formula  space group  theory  V/N [Å3/atom]  observed
ordered Sn0.5Ge0.5  P2_1  DFT-PBEsol  25.1  -
Co4NiPt4Cu  Cm  EAM (force field)  12.4  -
tetragonal BaTiO3  P4mm  DFT-PBEsol  12.7  volume 12.85 Å³/atom (diffraction)
Cs3GaAs2  C2/c  MS0  46.5  Cs3GaAs2 (P21/c): volume 40.30 Å³/atom (diffraction)
NdCo2B2  I4/mmm  PET-OMat-S (machine-learned potential)  12.8  NdCo2B2 (P-1): volume 12.69 Å³/atom (300 K, diffraction)
Co2Pt2NiAl  P4mm  PET-OMat-S (machine-learned potential)  12.8  -
Ta2VFe  Fm-3m  MACE-MPA-0 (machine-learned potential)  15.1  -
Ba3PbMg2F12  Amm2  DFT-r2SCAN  14.5  -